When the manganese gallium sulfide Mn₂Ga₂S₅ [P3̄m1, trigonal] is calculated with r2SCAN (remark: or more), the highest hole effective mass in any crystal direction is 50 m_0. We ran r2SCAN on CaSb2O6 [P63/mcm] and found that its highest hole effective mass in any crystal direction is 5.29 m_0, its VB1–VB2 splitting at the VBM is 0.31 eV, its closest approach in energy of the next band to the lowest conduction band in the vicinity of the CBM is 0.86 eV, its minimum splitting between the top two valence bands near the VBM is 0.13 eV, its energy separation between the CBM and the opposite-spin conduction band edge is 0.00 eV and its depth of the highest opposite-spin valence state below the valence band maximum is 0.00 eV. When BS [P42/m] is calculated with r²SCAN+rVV10, the highest hole effective mass in any crystal direction is 0.93 m_0, the VB1–VB2 splitting at the VBM is 1.60 eV, the closest approach in energy of the next band to the lowest conduction band in the vicinity of the CBM is 0.25 eV and the minimum splitting between the top two valence bands near the VBM is 1.32 eV. In the lab, BS (R-3m) shows a hole mass of 0.93 m_e (in the basal plane, 295 K, micro-ARPES). When defect chalcopyrite mercury thiogallate is calculated with r²SCAN+rVV10, the highest hole effective mass in any crystal direction is 1.13 m_0, the VB1–VB2 splitting at the VBM is 0.00 eV, the closest approach in energy of the next band to the lowest conduction band in the vicinity of the CBM is 1.74 eV and the min[E_VB1(k) − E_VB2(k)] for the top two valence bands near the VBM is 0.00 eV. We ran r²SCAN+rVV10 on Cu3In3Te4I4 [P-4] and found that its highest hole effective mass in any crystal direction is 2.33 m_0, its VB1–VB2 splitting at the VBM is 0.00 eV, its closest approach in energy of the next band to the lowest conduction band in the vicinity of the CBM is 0.40 eV and its minimum splitting between the top two valence bands near the VBM is 0.00 eV. When GaPSi₃ [Pmn2₁, orthorhombic] is calculated with r2SCAN, the highest hole effective mass in any crystal direction is 0.47 m_0, the VB1–VB2 splitting at the VBM is 0.00 eV and the max(⟨me*⟩, ⟨mh*⟩) is 0.43 m_0. When Ca2InS2Br3 [C2/m] is calculated with r2SCAN (remark: or more), the highest hole effective mass in any crystal direction is 50 m_0. We ran r2SCAN on the cesium potassium oxide CsKO [C2/m, monoclinic] and found that its highest hole effective mass in any crystal direction is 21.72 m_0, its VB1–VB2 splitting at the VBM is 0.15 eV, its closest approach in energy of the next band to the lowest conduction band in the vicinity of the CBM is 1.85 eV, its minimum splitting between the top two valence bands near the VBM is 0.01 eV, its energy separation between the CBM and the opposite-spin conduction band edge is 0.00 eV and its depth of the highest opposite-spin valence state below the valence band maximum is 0.00 eV. When InS [P4122] is calculated with r²SCAN+rVV10, the highest hole effective mass in any crystal direction is 0.76 m_0, the VB1–VB2 splitting at the VBM is 0.31 eV, the closest approach in energy of the next band to the lowest conduction band in the vicinity of the CBM is 0.00 eV, the minimum splitting between the top two valence bands near the VBM is 0.04 eV, the max(⟨me*⟩, ⟨mh*⟩) is 0.35 m_0 and the e–h directional contrast is 13.3. We ran r²SCAN+rVV10 on zirconium trisulfide (ZrS₃) [P2₁/m, monoclinic] and found that its highest hole effective mass in any crystal direction is 3.61 m_0, its VB1–VB2 splitting at the VBM is 0.15 eV, its closest approach in energy of the next band to the lowest conduction band in the vicinity of the CBM is 0.40 eV, its minimum splitting between the top two valence bands near the VBM is 0.00 eV and its mean conduction-band effective mass parallel to the layers is 0.58 m_0. When ZrS3 (P21/m) is measured, the hole mass is 0.49 m_e (along a, nano-ARPES). When ClCsI₂Sn [Pnma, orthorhombic] is calculated with r²SCAN+rVV10, the highest hole effective mass in any crystal direction is 0.25 m_0, the VB1–VB2 splitting at the VBM is 0.85 eV, the closest approach in energy of the next band to the lowest conduction band in the vicinity of the CBM is 0.04 eV, the minimum splitting between the top two valence bands near the VBM is 0.72 eV, the energy separation between the CBM and the opposite-spin conduction band edge is 0.00 eV and the depth of the highest opposite-spin valence state below the valence band maximum is 0.00 eV. When orthorhombic cesium tin bromide is calculated with r²SCAN+rVV10, the highest hole effective mass in any crystal direction is 0.12 m_0, the VB1–VB2 splitting at the VBM is 1.03 eV, the closest approach in energy of the next band to the lowest conduction band in the vicinity of the CBM is 0.01 eV, the minimum splitting between the top two valence bands near the VBM is 0.91 eV, the energy separation between the CBM and the opposite-spin conduction band edge is 0.00 eV and the depth of the highest opposite-spin valence state below the valence band maximum is 0.00 eV. When the strontium zinc phosphide SrZn₂P₂ [P3̄m1, trigonal] is calculated with r2SCAN, the highest hole effective mass in any crystal direction is 0.72 m_0, the VB1–VB2 splitting at the VBM is 0.00 eV, the closest approach in energy of the next band to the lowest conduction band in the vicinity of the CBM is 1.71 eV, the minimum splitting between the top two valence bands near the VBM is 0.00 eV, the energy separation between the CBM and the opposite-spin conduction band edge is 0.00 eV and the depth of the highest opposite-spin valence state below the valence band maximum is 0.00 eV. We ran r²SCAN+rVV10 on the indium hafnium sulfide In₂HfS₅ [P3̄m1, trigonal] and found that its highest hole effective mass in any crystal direction is 33.24 m_0, its VB1–VB2 splitting at the VBM is 0.43 eV, its closest approach in energy of the next band to the lowest conduction band in the vicinity of the CBM is 0.60 eV, its minimum splitting between the top two valence bands near the VBM is 0.24 eV and its mean conduction-band effective mass parallel to the layers is 0.29 m_0. When cubic perovskite barium stannate is calculated with r2SCAN, the highest hole effective mass in any crystal direction is 1.94 m_0, the VB1–VB2 splitting at the VBM is 0.00 eV, the closest approach in energy of the next band to the lowest conduction band in the vicinity of the CBM is 3.92 eV, the minimum splitting between the top two valence bands near the VBM is 0.00 eV, the energy separation between the CBM and the opposite-spin conduction band edge is 0.00 eV and the depth of the highest opposite-spin valence state below the valence band maximum is 0.00 eV. When Br₃Cl₃Sb₂ [R3, rhombohedral] is calculated with PBE+D3, the highest hole effective mass in any crystal direction is 0.62 m_0, the hole DOS mass is 0.58 m_0, the VB1–VB2 splitting at the VBM is 0.78 eV, the minimum splitting between the top two valence bands near the VBM is 0.68 eV, the mean effective mass ratio max(me*, mh*)/min(me*, mh*) is 1.35 and the max(⟨me*⟩, ⟨mh*⟩) is 0.83 m_0.